Computed values

According to r2SCAN meta-GGA, N5Ta3Zr7 (P4mm, #99) has a magnetic moment per atom of 0.0 μB per atom. At the r²SCAN+U+rVV10 level, Co2KLaO5 (P4/mmm, #123) shows a crystal density of 5.38 g/cm³. According to DFT (PBE), RhTeY (Pnma, #62) (treated as non-magnetic) has a volume per atom of 22 Å^3/atom. According to r2SCAN meta-GGA, CoFeO3 (Pna21) has a ΔEf of -1.4 eV atom⁻¹. According to r2SCAN meta-GGA, CaMg4O5 (R-3m, #166) has a ΔEf of -3.0 eV atom⁻¹. According to r²SCAN+rVV10, Cu2Se3Si (Cc, #9) has a calculated bandgap of 0.7 eV. At the r2SCAN meta-GGA level, H8KMg2Ni (P-3m1, #164) shows a crystal density of 1.94 g/cm³, an E_compound − E_competing phases of 70 meV per atom, a crystal binding energy relative to isolated atoms of 2.49 eV atom⁻¹ and a DOS(EF) of 0.13 per eV per atom. According to r²SCAN+rVV10, AlGeSe (P6_3mc, #186) has a volume per atom of 24 Å^3/atom. At the HSE06 hybrid DFT level, CoMnF4 (I41md) shows an electronic band gap at the HSE06 level of 4.60 eV. According to r2SCAN meta-GGA, AuCeSn (F-43m, #216) has a volume per atom of 27 Å^3/atom. In the lab, AuCeSn (P63mc) shows a volume of 24.89 Å³/atom (diffraction). According to HSEsol, Ag2PdBr6 (Pnnm) has a volume per atom of 27 Å^3/atom. According to r²SCAN+rVV10, RbNiO2 (Pmmn) (remark: the magnetic order is undecided) has a largest site-resolved magnetic moment of 1.72 μB and a saturation magnetisation μ_0M_s of 0.00 T. At the r2SCAN meta-GGA level, O6PbSrTaTl (R3, #146) shows a crystal density of 9.01 g/cm³ and a crystal binding energy relative to isolated atoms of 5.40 eV atom⁻¹. At the r2SCAN meta-GGA level, Al3Ba2CaGe3 (P6_3/mmc, #194) shows a crystal density of 4.27 g/cm³, a crystal binding energy relative to isolated atoms of 3.73 eV atom⁻¹ and a DOS(EF) of 0.44 per eV per atom. According to r²SCAN+rVV10, F6SnTl2 (P-3m1, #164) has a modulus of rigidity of 14 GPa and a Young's modulus E of 37 GPa. At the r2SCAN meta-GGA level, CNaO3 (P2_1/c, #14) shows a volume per atom of 13 Å^3/atom. According to r2SCAN meta-GGA, BHLi4N2 (Immm, #71) (treated as non-magnetic) has a modulus of rigidity of 46 GPa and a Young's modulus E of 111 GPa. According to r²SCAN with independent particles and G0W0's gap, at long wavelengths, Ba2TiSi2O8 (P4bm) (gap: G0W0, wavelength: 589, thickness: 500) has a static refractive index in the independent-particle approximation of 1.70 and a long-wavelength birefringence in the independent-particle approximation of 0.049. Measurements on Ba2TiSi2O8 (P4bm) find a refractive index of 1.775 (fresnoite) and a size of the birefringence of 0.01 (fresnoite, single crystal, at 589 nm, synthetic). According to r2SCAN meta-GGA, ScMn4Zn4Ga4 (I4/mmm) has a ΔEf of -0.2 eV atom⁻¹. According to DFT (PBE), Cl2HNa (R-3m, #166) has a ΔEf of -1.2 eV atom⁻¹. At the r2SCAN meta-GGA level, full-Heusler AlCo2Mn shows a largest site-resolved magnetic moment of 2.86 μB, a saturation magnetisation μ_0M_s of 1.06 T, an unsigned degree of spin polarisation at EF of 37 % and an energetic preference for ferromagnetism over the lowest-lying alternative ordering of 40 meV per magnetic atom. As measured, AlCo2Mn (Fm-3m) has a saturation magnetisation of 0.988 T (bulk). At the phonons at Γ and the response to a field (r²SCAN+rVV10) level, tetragonal BiBrO (P4/nmm, #129) (temperature: 300, carriers: electrons, doping: 19) shows a static dielectric constant used in AMSET of 44.1 and an effective polar-mode energy Epo of 31 meV. According to r2SCAN meta-GGA, Al8Mo3 (C2/m, #12) has a crystal density of 5.10 g/cm³, an E_compound − E_competing phases of -22 meV per atom, a crystal binding energy relative to isolated atoms of 4.52 eV atom⁻¹ and a DOS(EF) of 0.04 per eV per atom. When Al8Mo3 (C2/m) is measured, the density is 5.049 g/cm³ (monoclinic, phase stable above 1403 K, X-ray). According to r²SCAN+rVV10, Cs2GeI2Br2 (I4/mmm) has a magnetic moment per atom of 0.0 μB per atom. According to r²SCAN+U+rVV10, Cl4CsFe (Cmcm, #63) has a volume per atom of 30 Å^3/atom. In the lab, Cl4CsFe (Pnma) shows a volume of 32.85 Å³/atom (diffraction). According to r²SCAN+rVV10, TlSe-type InSe2Tl has a volume per atom of 28 Å^3/atom. When it is measured, the volume is 27.90 Å³/atom (diffraction). According to r2SCAN meta-GGA, GdPt6Tl (Fm-3m) has a volume per atom of 17 Å^3/atom. At the r²SCAN+U level, Mg3Mn2O6Ti (C2, #5) shows a calculated bandgap of 0.8 eV. According to r2SCAN meta-GGA, H2PTl (Cmcm, #63) (treated as non-magnetic) has a crystal density of 5.06 g/cm³ and a crystal binding energy relative to isolated atoms of 2.45 eV atom⁻¹. According to DFT (PBE), Ga2Hf3 (P4/mbm, #127) has a bulk elastic modulus of 121 GPa. At the HSE06 hybrid DFT level, F3HgPb (C2/m, #12) shows a calculated minimum direct band gap of 3.97 eV, a crystal density of 8.55 g/cm³ and an E_compound − E_competing phases of 51 meV per atom. At the r²SCAN+D4 level, SbCl3·H2O (P21/m) shows a crystal density of 2.93 g/cm³.